Computed values

Task: estimate the GGA-PBE result for GeSiN2O (Cc) (-3% (001) biaxial strain).
Answer: lattice parameter a 8.934 angstrom, lattice parameter b 5.514 angstrom, c 5.056 angstrom, density 3.860 g/cm^3, nearest-neighbor distance averaged over all atoms 1.698 angstrom and shortest center-to-vertex distance in the O coordination polyhedron 1.631 angstrom

Q: What does TPSS give for InBNP (P3m1)?
A: The near-Fermi-level density of states (DOS, window half-width ≈ 0.2 eV) is 0.366 states/eV per atom.

Task: estimate the rSCAN result for 3C-SiC (F-43m) (+1% biaxial strain in the (111) plane).
Answer: strain energy 3.858 meV atom⁻¹ and average in-plane normal stress (+ tensile, − compressive) 5.964 GPa

Task: estimate the PET-MAD-S 1.6+D3(BJ) (machine-learned potential) result for BeGeS3 (R3m) (-1.6% (0001) biaxial strain).
Answer: strain energy 7.864 meV atom⁻¹ and average in-plane normal stress (+ tensile, − compressive) -4.260 GPa

Q: What does PET-OMat-S (machine-learned potential) give for Ag3PO4 (C2/c) (+1% biaxial strain in the (010) plane)?
A: The volume per atom is 14.6 Å^3/atom.
When unstrained Ag3PO4 (P-43n) is measured, the volume is 13.68 Å³/atom (diffraction).

Task: estimate the GGA-PBEsol result for TlBiS2 (R-3m) (uniaxial [11-20] strain of -3.6%, laterally clamped).
Answer: nearest-neighbor distance averaged over all atoms 2.863 angstrom, shortest center-to-vertex distance in the Bi coordination polyhedron 2.798 angstrom and maximum first-shell Bi–neighbour separation r_max 2.826 angstrom

Task: estimate the PBE+D3(BJ) result for Hf2ZrSe6 (P-3m1).
Answer: calculated bandgap energy 0.15 eV

Task: estimate the PBEsol0 result for Si3GeP4SeO (P1).
Answer: calculated bandgap energy 2.08 eV

Q: What does GGA-PBEsol give for Ti2SiN4 (Cc)?
A: The enthalpy of formation is -1.25 eV atom⁻¹.

Task: estimate the DFT-LDA result for C16 Zr2Fe.
Answer: near-Fermi-level density of states (DOS, window half-width ≈ 0.2 eV) 0.996 states/eV per atom

Q: What does GGA-PBEsol give for zinc-blende ZnTe?
A: The volume per atom is 27.9 Å^3/atom.
Measurements on it find a volume of 28.22 Å³/atom (diffraction).

Task: estimate the GGA-PBE result for K2NaAlF6 (Fm-3m).
Answer: lattice parameter a 8.257 angstrom, density 2.857 g/cm^3, nearest-neighbor distance averaged over all atoms 2.102 angstrom, shortest center-to-vertex distance in the F coordination polyhedron 1.839 angstrom and maximum first-shell F–neighbour separation r_max 1.839 angstrom
When it is measured, a = 8.118 Å (295 K, powder X-ray diffraction) and the density is 2.99 g/cm³ (elpasolite, given as specific gravity).

Task: estimate the PBE+D3(BJ) result for In3AlPAs3 (R3m) (+1.5% (0001) biaxial strain).
Answer: hole conductivity effective mass (directional harmonic mean) 0.080 m_e

Q: What does HSE06@PBE give for Zn2SiGeP4 (Pc) (+2.4% biaxial strain in the (010) plane)?
A: The calculated bandgap energy is 1.62 eV.

Task: estimate the PET-OMAD-S (machine-learned potential) result for KInSn (F-43m).
Answer: frequency of the lowest Γ-point optical mode (negative values denote imaginary frequencies) 111.5 1/cm

Task: estimate the r2SCAN+rVV10 result for wurtzite MgTe (+0.8% (11-20) biaxial strain).
Answer: volume per atom 33.7 Å^3/atom
Experiment gives unstrained MgTe (P63mc) a volume of 32.42 Å³/atom (diffraction).